DFT results

crystal  symmetry  case  theory  remark  result  lab value
orthorhombic MnPt2Al  Cmmm  +1% biaxial strain in the (010) plane  r2SCAN meta-GGA  not the ground state  mean in-plane stress, positive in tension 2.124 GPa  -
tetragonal AgCu2PTe4  I-42m  -  N12  -  lowest optical phonon at the zone centre (negative if imaginary) 30.38 cm⁻¹  -
triclinic GeH3F2NOS  P-1  at 0.5 GPa  r2SCAN+rVV10+SOC  doubtful  hole mass (harmonic mean over directions) 4.272 m_e  -
RhSeSO8  Cm  -  SCAN+rVV10  -  net magnetic moment 0.09 μB/atom  -
tetragonal FeCo2Ga3  P4/mmm  +3% biaxial strain in the (001) plane, other dimensions held  DFT (PBEsol)  doubtful  energy relative to the unstrained cell 25.99 meV/atom  -
2H delafossite CuAlO2  -  +2.25% shear strain between [1-100] and [0001]  HSE06+BSE  -  binding energy of the lowest direct exciton 0.591 eV; energy of the lowest bright exciton 3.582 eV; refractive index at 589 nm with excitons 2.459  -
gaspéite (NiCO3)  -  -1% uniaxial strain along [1-100]  r2SCAN meta-GGA  not the ground state  mean transverse strain 0.311 %  -
cubic CaGeS2  Fd-3m  -  DFT (PBEsol)  -  mean electron effective mass 0.33 m_e  -
CdSb2  Pa-3  -  PET-MAD-S 1.6 (machine-learned potential)  without LO-TO splitting  highest zone-center phonon frequency 165 cm-1  -
monoclinic Sn2Sb2Te3S2  Cm  -1.5% biaxial strain in the (100) plane  r2SCAN meta-GGA  doubtful: the cell's symmetry or starting geometry may have kept it from a lower structure  shortest distance from Sn to its first shell of neighbours 2.541 Å; longest distance from Sn to its first shell of neighbours 3.552 Å; strain normal to the (100) plane 0.006 %  -
monoclinic C8H4N2O2  P21/c  -  HSE06+D3  -  volume 10.8 Å³/atom  volume = 10.21 Å³/atom (173 K, diffraction)
tetragonal K2BaPtO4  I-4m2  -  OFR2  doubtful: a missing or small moment may come from starting with too little spin, or none  density of states within about 0.2 eV of the Fermi level 1.402 states/eV per atom  -